As1 In2 P1 [#115], under biaxial strain of +2% in the (110) plane by PET-OMAD-S (machine-learned potential) (remark: without LO-TO splitting) → highest zone-center phonon 289 cm⁻¹
Ag1 Bi1 O2 [#194] by DFT-PBE (remark: without LO-TO splitting) → highest zone-center phonon 569 cm⁻¹
ferroelectric LiNbO3 [R3c], +1.5% biaxial strain in the (0001) plane by DFT (LDA) (remark: without LO-TO splitting) → highest zone-center phonon 885 cm⁻¹; vs lab value: unstrained LiNbO3 (R-3): highest zone-centre phonon = 738 cm⁻¹ (powder, Raman scattering)
As5 Ga1 In4 [#119] by PET-OMAD-S (machine-learned potential) (remark: without LO-TO splitting) → highest zone-center phonon 238 cm⁻¹; vs lab value: In0.8Ga0.2As (alloy, F-43m): highest zone-centre phonon = 250 cm⁻¹ (far-infrared reflectivity)
LaMn4Ga8 [I4/mmm] by PET-OMat-S (machine-learned potential) (remark: without LO-TO splitting) → highest zone-center phonon 257 cm⁻¹
IrCuNiAl3 [P4mm] by PET-OMat-S (machine-learned potential) (remark: without LO-TO splitting) → highest zone-center phonon 376 cm⁻¹
BaCaMgTeO6 [F-43m], on the lattice of BaSrMgTeO6 by DFT-PBEsol (remark: without LO-TO splitting) → highest zone-center phonon 749 cm⁻¹
Ge2 Si2 Ti3 W1 [#25] by PET-OMAD-S (machine-learned potential) (remark: without LO-TO splitting) → highest zone-center phonon 406 cm⁻¹
Ba1 O8 Sc2 Si2 [#147] by rigid-ion Morse (force field) (remark: doubtful: it relaxed to a cell whose proportions differ from the given one's by over 8%; without LO-TO splitting) → highest zone-center phonon 988 cm⁻¹
Ca1 Li1 Pb2 [#216] by MACE-MPA-0 (machine-learned potential) (remark: without LO-TO splitting) → highest zone-center phonon 195 cm⁻¹
Cr1 Fe1 La2 O6 [#123] by SevenNet-l3i5 (machine-learned potential) (remark: not the ground state; without LO-TO splitting) → highest zone-center phonon 692 cm⁻¹
Ge1 Si3 [#44], under biaxial strain of +1.5% in the (010) plane, other dimensions fixed by DFT-PBEsol (remark: without LO-TO splitting) → highest zone-center phonon 478 cm⁻¹; vs lab value: Si0.75Ge0.25 (diamond-type random alloy, Fd-3m): highest zone-centre phonon = 502 cm⁻¹ (film, 300 K, Raman scattering)
naquite (iron monosilicide) by SevenNet-l3i5 (machine-learned potential) (remark: without LO-TO splitting) → highest zone-center phonon 385 cm⁻¹; vs lab value: highest zone-centre phonon = 454 cm⁻¹ (cubic B20, single crystal, 4 K, far-infrared reflectivity)
SnMoN2Br2 [P-6m2] by MACE-MPA-0 (machine-learned potential) (remark: without LO-TO splitting) → highest zone-center phonon 570 cm⁻¹
Cd2 Ge1 O6 Sn1 [#146] by MACE-MPA-0 (machine-learned potential) (remark: without LO-TO splitting) → highest zone-center phonon 610 cm⁻¹
Ga4 S1 Se2 Te1 [#156] by PBE+D3(BJ) (remark: without LO-TO splitting) → highest zone-center phonon 310 cm⁻¹
cubic strontium fluoride by DFT-PBE (remark: without LO-TO splitting) → highest zone-center phonon 272 cm⁻¹; vs lab value: highest zone-centre phonon = 383 cm⁻¹ (fluorite, 300 K)
TaAl [P-6m2] by DFT-PBE (remark: without LO-TO splitting) → highest zone-center phonon 326 cm⁻¹
Pb1 S2 Sn1 [#123] by DFT-PBEsol (remark: without LO-TO splitting) → highest zone-center phonon 144 cm⁻¹
Ge5 Si7 [#8] by Tersoff (force field) (remark: without LO-TO splitting) → highest zone-center phonon 512 cm⁻¹
Y2Sc2GaN5 [Cm] by PET-OMat-S (machine-learned potential) (remark: without LO-TO splitting) → highest zone-center phonon 571 cm⁻¹
Si5 Sn1 [#156] by DFT-PBE (remark: without LO-TO splitting) → highest zone-center phonon 477 cm⁻¹
ZB indium phosphide, applied [110]–[001] shear of +1.2% by GFN1-xTB (tight binding) (remark: without LO-TO splitting) → highest zone-center phonon 334 cm⁻¹; vs lab value: unstrained InP (zincblende, F-43m): highest zone-centre phonon = 308.2 cm⁻¹ (4.2 K, quoted from earlier work)
Cu4SnSiO8 [P2/m] by MACE-MPA-0 (machine-learned potential) (remark: without LO-TO splitting) → highest zone-center phonon 673 cm⁻¹
Pd1 Ru1 Si1 [#38] by PET-OMat-S (machine-learned potential) (remark: without LO-TO splitting) → highest zone-center phonon 402 cm⁻¹
Al3 Ni1 Pt4 [#156] by MACE-MPA-0 (machine-learned potential) (remark: without LO-TO splitting) → highest zone-center phonon 370 cm⁻¹
KNbO3 [P4mm] by DFT-PBEsol (remark: without LO-TO splitting) → highest zone-center phonon 587 cm⁻¹; vs lab value: KNbO3 (orthorhombic perovskite, Amm2): highest zone-centre phonon = 602 cm⁻¹ (ceramic, 300 K, Raman scattering)
tantalum arsenide [#109], under biaxial strain of -1.5% in the (110) plane by PET-OMat-S (machine-learned potential) (remark: without LO-TO splitting) → highest zone-center phonon 275 cm⁻¹; vs lab value: unstrained TaAs (non-centrosymmetric body-centred tetragonal, I41md): highest zone-centre phonon = 260.9 cm⁻¹ (single crystal, 300 K, polarized Raman scattering)
Cs4HfGeCl12 [R-3m] by DFT-PBEsol (remark: without LO-TO splitting) → highest zone-center phonon 322 cm⁻¹
Ga2 La1 Pb2 Zr1 [#38] by PET-OMat-S (machine-learned potential) (remark: without LO-TO splitting) → highest zone-center phonon 183 cm⁻¹
Bi2Cd [I4/mmm], on the lattice of Bi2Pd by PBE+D3(BJ) (remark: without LO-TO splitting) → highest zone-center phonon 131 cm⁻¹
antiperovskite Cr₃GaN, under biaxial strain of -1.2% in the (001) plane by DFT-r2SCAN (remark: without LO-TO splitting) → highest zone-center phonon 748 cm⁻¹